Computed values

1. monoclinic La₄NiPt₃Si₄ (C2, monoclinic), pressurized to 1.5 GPa: vdW-DF3-opt2 average DOS within approximately ±0.4 eV of the Fermi level 0.695 states/eV per atom
2. tetragonal MoPt₂Zn (P4/mmm, tetragonal): PBEsol lowest q = 0 optical phonon frequency ν_opt (minus sign if imaginary) 93.15 1/cm
3. 3R-niobium disulfide (R3m, rhombohedral): r2SCAN+D3(BJ) (remark: without LO-TO splitting) highest Γ-point phonon frequency 392 1/cm; vs observed: highest zone-centre phonon = 450 cm⁻¹ (3-layer polytype, Raman spectroscopy)
4. tetragonal ordered In₀.₂₅Al₀.₇₅P (P4̄m2, tetragonal), pressurized to 0.5 GPa: WC theoretical VBM–CBM gap 1.42 eV
5. trigonal RbScS₂ (P3̄m1, trigonal): r2SCAN theoretical smallest direct gap 2.540 eV
6. Cu2HgSiS4 (I-42m): PBEsol bulk modulus 85 GPa
7. rhombohedral Mo₂TaVC₄ (R3̄m, rhombohedral): PBEsol (remark: without LO-TO splitting) highest Γ-point phonon frequency 698 1/cm
8. hexagonal zirconium dialuminide (P6/mmm, hexagonal): HSE06 atomic volume 17.9 Å³ per atom
9. rhombohedral LiFePb₂O₆ (R3, rhombohedral): MACE-MPA-0 (machine-learned potential) VRH shear modulus G 47.10 GPa, Hill-averaged Young's modulus 119.1 GPa, C11 174.6 GPa, C12 70.91 GPa, C13 43.45 GPa, C33 117.1 GPa
10. LaTaSe4 (Cmc21): B3PW91 theoretical smallest direct gap 0.968 eV
11. brookite (titanium dioxide): HSE06 distance from Ti to its farthest first-shell neighbor 2.048 Å
12. CsSrIrH6 (F-43m): r2SCAN (remark: doubtful) hole effective mass (harmonic mean over directions) 8.581 m_0
13. cubic Mo₆RhAl (Pm3̄, cubic): HSE06 atomic volume 14.9 Å³ per atom
14. hexagonal Mo₄AlSnC₂ (P6̄m2, hexagonal), in the unit cell of Nb₄AlSnC₂: r2SCAN theoretical VBM–CBM gap 0.00 eV
15. orthorhombic GaBiO₄ (Cmmm, orthorhombic): SevenNet-l3i5 (machine-learned potential) atomic volume 12.4 Å³ per atom
16. monoclinic Sr₃Ca₃Pt₃Ag₂Au (C2, monoclinic): LDA (remark: doubtful: it includes the strain energy of another functional's geometry) E_f -0.63 eV atom⁻¹
17. cubic In₄Sb₃Bi (P4̄3m, cubic), biaxially strained by +4.5% in the (001) plane: MACE-MPA-0 (machine-learned potential) atomic volume 37.8 Å³ per atom
18. hexagonal BaTiAs₂ (P6₃/mmc, hexagonal), biaxially strained by +2.4% in the (0001) plane: HSE06 theoretical VBM–CBM gap 0.00 eV
19. HgSnSe (Cmme), -1% biaxial strain in the (001) plane: HSE06 average DOS within approximately ±0.2 eV of the Fermi level 0.099 states/eV per atom
20. trigonal MgCd₃S₂Te₂ (P3m1, trigonal): SCAN theoretical VBM–CBM gap 0.45 eV
21. SrScIr4 (F-43m): RPA@r2SCAN (remark: doubtful: it includes the strain energy of another functional's geometry) E_f -0.43 eV atom⁻¹
22. tetragonal Pt₄Zn (I4/m, tetragonal): HISS lowest q = 0 optical phonon frequency ν_opt (minus sign if imaginary) 99.43 1/cm
23. trigonal PbSi₇ (P3m1, trigonal): SCAN+rVV10 average DOS within approximately ±0.2 eV of the Fermi level 0.143 states/eV per atom
24. trigonal CsZnSbCl₆ (P312, trigonal): r2SCAN average electron effective mass 1.36 m_0
25. HgBe7S5Se3 (P3m1): r2SCAN+SOC atomic volume 16.6 Å³ per atom
26. Zn5S2Se3 (Imm2), -1.2% uniaxial strain along [010]: Stillinger-Weber (force field) energy relative to the unstrained structure 0.819 meV atom⁻¹, uniaxial stress (tension positive) -1.019 GPa
27. MgCdSSe (P3m1), +2% biaxial strain in the (0001) plane: M05-2X theoretical VBM–CBM gap 4.52 eV
28. rhombohedral TaNb₅C₃ (R3, rhombohedral): PET-MAD-S 1.6 (machine-learned potential) C44 42.02 GPa, ν_VRH 0.353, vL (polycrystal) 5.810 km s⁻¹, isotropic aggregate VS 2.771 km s⁻¹, Debye temperature from elastic constants 384.1 K
29. ScIn3Se6 (R3): SevenNet-l3i5 (machine-learned potential) bulk modulus 55 GPa
30. rhombohedral SrMnF₆ (R3̄m, rhombohedral): GW (G0W0@HSE06) theoretical VBM–CBM gap 7.72 eV
31. rhombohedral lanthanum trialuminide (R3̄m, rhombohedral): r2SCAN density 4.099 g/cc, average nearest-neighbor distance ⟨dNN⟩ 2.849 Å, a-axis length 6.633 Å, c lattice constant 21.03 Å, mean bond length between the La site and its 12 nearest neighbours 3.266 Å; vs observed: LaAl3 (P63/mmc): density = 4.12 g/cm³ (X-ray density)
32. trigonal V₂CN (P3m1, trigonal): optB88-vdW average DOS within approximately ±0.4 eV of the Fermi level 0.702 states/eV per atom